Calculated properties

## In2Ga2P3Sb (Pm)
PBE results
remark: doubtful: it includes the strain energy of another functional's geometry
E_form: -0.21 eV/atom

## wurtzite magnesium telluride, +1.6% [0001] uniaxial strain
GW (G0W0@PBEsol) results
calculated E_g: 3.43 eV
expt.: unstrained MgTe (β, wurtzite, P63mc): band gap = 3.49 eV (direct)

## yttrium indium gallium oxide (Y2InGaO6) (P-6m2), at a pressure of 6 GPa
PBE results
a-axis length: 3.587 angstrom
lattice parameter c: 11.81 angstrom
D_calc: 5.785 g/cm³
⟨d_NN⟩: 2.058 angstrom
shortest O nearest-neighbour distance: 1.861 angstrom
longest O bond length in the first coordination shell: 2.293 angstrom

## ordered PdGe0.5Si0.5 (P21), (100)-plane biaxial strain: +3%
PBEsol results
mean atomic volume: 15.3 Å^3/atom

## tetragonal PbTiO3 (P4mm), +3% biaxial strain in the (110) plane
PBEsol results
strain energy per atom: 12.11 meV per atom
mean in-plane stress (negative in compression): 5.206 GPa

## anatase-type SnO2 (I41/amd)
PBEsol results
VRH shear modulus G: 49.67 GPa
polycrystalline Young's modulus (Hill): 134.4 GPa
elastic constant C11: 291.8 GPa
elastic constant C12: 71.63 GPa
elastic constant C13: 113.2 GPa
expt.: SnO2 (P42/mnm): shear modulus = 101.8 GPa (single crystal, average of measured elastic constants), Young's modulus = 263 GPa (298 K)

## Co5Ag6Cu intermetallic (P3m1), (10-10)-plane biaxial strain: -2.4%
EAM (force field) results
strain energy per atom: 10.72 meV per atom
mean in-plane stress (negative in compression): -5.076 GPa

## silver indium gallium telluride (Ag2InGaTe4) (Aem2)
PET-OMat-S (machine-learned potential) results
E_form: -0.27 eV/atom

## β-NaFeO2-type magnesium silicon nitride, (010)-plane biaxial strain: +2%
PBEsol results
mean atomic volume: 10.9 Å^3/atom

## W5Ni intermetallic (Cmmm), at a pressure of 7.5 GPa
RPBE results
average DOS within approximately ±0.2 eV of the Fermi level: 0.799 states/eV per atom

## spinel magnesium gallate (Fd-3m)
GFN1-xTB (tight binding) results
mean atomic volume: 11.0 Å^3/atom

## BaHfSb2S2 (P4mm)
PBEsol results
remark: doubtful: it includes the strain energy of another functional's geometry
E_form: -1.02 eV/atom

## titanium monosilicide (Cmmm), (001)-plane biaxial strain: +1.5%
PET-OMAD-S (machine-learned potential) results
strain energy per atom: 4.273 meV per atom
mean in-plane stress (negative in compression): 3.178 GPa

## manganese tin carbide (Mn3SnC) (Pm-3m), (001)-plane biaxial strain: +2%
PBEsol results
net magnetic moment μ: 0.71 Bohr magnetons per atom
expt.: unstrained Mn3SnC (cubic antiperovskite, Pm-3m): saturation moment per atom = 0.234 μB (powder, 5 K, SQUID magnetization)

## eta-AuSn4 (Ccce)
r²SCAN results
average DOS within approximately ±0.2 eV of the Fermi level: 0.405 states/eV per atom

## T1-phase sodium niobium oxide, (001)-plane biaxial strain: -1.5%
PBEsol results
mean atomic volume: 11.5 Å^3/atom
expt.: unstrained NaNbO3 (Pbcm): volume = 11.88 Å³/atom (diffraction)